Calculated properties

Task: estimate the PBEsol+D3 result for CuS (P42/mmc).
Answer: average DOS within approximately ±0.2 eV of the Fermi level 0.366 states/eV per atom and mean carrier speed at the Fermi energy 6.640 10⁵ m/s

Q: What does EAM (force field) give for cubic Pt3Au (Pm-3m)?
A: The bulk elastic modulus is 251 GPa.

Task: estimate the PET-MAD-S 1.6 (machine-learned potential) result for orthorhombic SnMoS4 (Imma).
Answer: volume 22.3 Å³/atom

Task: estimate the PBEsol result for ScGaB2N4 (Amm2).
Answer: longest B–neighbour distance in the first coordination sphere 1.704 Å

Task: estimate the PBEsol result for HScO2 (Pa-3).
Answer: bulk elastic modulus 181 GPa
Experimentally, HScO2 (Pnma) has a bulk modulus of 101 GPa (powder, in situ X-ray diffraction to 4.12 GPa).

Task: estimate the SevenNet-0 (machine-learned potential) result for cubic HfTa3C4 (Pm-3m) (+3% isotropic strain within the (111) plane).
Answer: strain energy per atom 26.05 meV per atom and avg. in-plane stress (+ = tension) 12.03 GPa

Q: What does r2SCAN give for Ta5NbN3 (Cm) (-1% biaxial strain in the (001) plane)?
A: The average DOS within approximately ±0.2 eV of the Fermi level is 0.330 states/eV per atom, the strain energy per atom is 4.270 meV per atom and the avg. in-plane stress (+ = tension) is -4.939 GPa.

Q: What does LAK give for fcc gold?
A: The volume is 19.3 Å³/atom.
As measured, it has a volume of 16.88 Å³/atom (293 K, diffraction).

Q: What does r2SCAN+D3(BJ) give for hexagonal antimony triiodide (P6_3) (uniaxial strain ∥ [11-20]: -3.6%)?
A: The strain energy per atom is 2.942 meV per atom and the σ_uniaxial (tensile > 0) is -0.627 GPa.

Task: estimate the PBEsol result for rhombohedral Hf3Nb2N5 (R-3m) (uniaxial strain ∥ [1-100]: -1%).
Answer: average DOS within approximately ±0.2 eV of the Fermi level 0.344 states/eV per atom, strain energy per atom 1.323 meV per atom and σ_uniaxial (tensile > 0) -3.825 GPa

Q: What does TPSS give for orthorhombic Ag2NiSn (Pmmn) (pressure: 5 GPa)?
A: The average DOS within approximately ±0.2 eV of the Fermi level is 0.390 states/eV per atom.

Q: What does HSE03 give for a two-dimensional (2D) nanosheet of GeSb2STe3 (uniaxial strain ε_yy = -3%, y in-plane and ⊥ shortest lattice vector) (remark: doubtful)?
A: The EA is 4.60 eV.

Task: estimate the BLYP result for a sheet of InOCl.
Answer: EA 5.15 eV

Task: estimate the SCAN result for TiCoAgAl (P4mm) (-3.6% biaxial strain in the (001) plane).
Answer: volume 13.8 Å³/atom

Q: What does EAM (force field) give for tetragonal CoAgCuAl (I-4m2) (+2% isotropic strain within the (001) plane)?
A: The strain energy per atom is 3.755 meV per atom and the avg. in-plane stress (+ = tension) is 1.994 GPa.

Task: estimate the PBEsol result for tetragonal barium titanate (P4mm).
Answer: frequency of the lowest Γ-point optical mode (negative values denote imaginary frequencies) -107.9 1/cm, average high-frequency dielectric constant 6.284, mean long-wavelength refractive index 2.507 and birefringence n_∥ − n_⊥ relative to the optic axis -0.133
Experimentally, BaTiO3 (P4mm) has an electronic permittivity of 5.76 (approximate, square of visible refractive index 2.4), a refractive index of 2.365 (at 546 nm) and a size of the birefringence of 0.055 (tetragonal, single crystal, at 589 nm, 298 K).